Within DFT-PBEsol, tetragonal barium disulfide (I4/mcm, tetragonal) is found to have a formation energy per atom of -1.48 eV atom⁻¹.
Within DFT-PBEsol, cubic Ti6AgIn (Pm-3, cubic) is found to have a volume per atom of 16.8 Å^3/atom.
rhombohedral Hg7Se2Te5 (R3m, rhombohedral) was studied in r²SCAN+D3(BJ)+SOC (remark: doubtful: it includes the strain energy of another functional's geometry), where its formation energy per atom equals -0.21 eV atom⁻¹.
Within DFT-PBEsol, monoclinic PbMg5Se6 (C2/m, monoclinic) is found to have a formation energy per atom of -1.11 eV atom⁻¹.
Within SevenNet-l3i5 (machine-learned potential), tetragonal Ti2Pt2NiCuAl2 (P-4m2, tetragonal) (remark: doubtful: it relaxed to a cell whose proportions differ from the given one's by over 8%) is found to have a volume per atom of 14.4 Å^3/atom.
Within HLE16, rhombohedral nickel stannate (R3c, rhombohedral) (remark: not the ground state) is found to have a maximum local spin moment of 1.486 Bohr magnetons.
Within DFT-r2SCAN, cubic Rb2NaAlH6 (Fm-3m, cubic) is found to have a hole conductivity effective mass (directional harmonic mean) of 1.060 m0.
Within DFT-r2SCAN, tetragonal InTlBi2 (I-42d, tetragonal) is found to have a density ρ of 7.676 g/cm3, an average nearest-neighbor distance of 2.944 angstrom, a cell parameter a of 6.834 angstrom, a lattice parameter c of 13.66 angstrom and an average nearest-neighbor distance at the 4-coordinate Tl site of 2.987 angstrom.
monoclinic PdPt3Sn4 (Pm, monoclinic) was studied in DFT (LDA) (remark: doubtful: it includes the strain energy of another functional's geometry), where its formation energy per atom equals -0.51 eV atom⁻¹.
Within HSE12s, ZrIr2Zn (P4/mmm) (-1.5% biaxial strain in the (110) plane) is found to have a volume per atom of 15.1 Å^3/atom.
Experimentally, unstrained Ti3Ir (Pm-3n) has a band gap of 0 eV (a metal, no gap). A15 Ti3Ir (+3.6% (001) biaxial strain) was studied in DFT-HSE06, where its computed energy band gap equals 0.00 eV.
When unstrained InN (P63mc) is measured, the band gap is 0.7 eV (approximate). wurtzite InN (P63mc) (-0.8% uniaxial strain along [11-20]) was studied in DFT-HSE06, where its computed energy band gap equals 0.71 eV.